Simulation summary

| Crystal | Space group | Method | Calculated band gap [eV] | measured |
|---|---|---|---|---|
| rhombohedral LaGaO3 | R-3c | HSE06@PBE | 4.90 | LaGaO3 (Pnma): band gap 4.4 eV |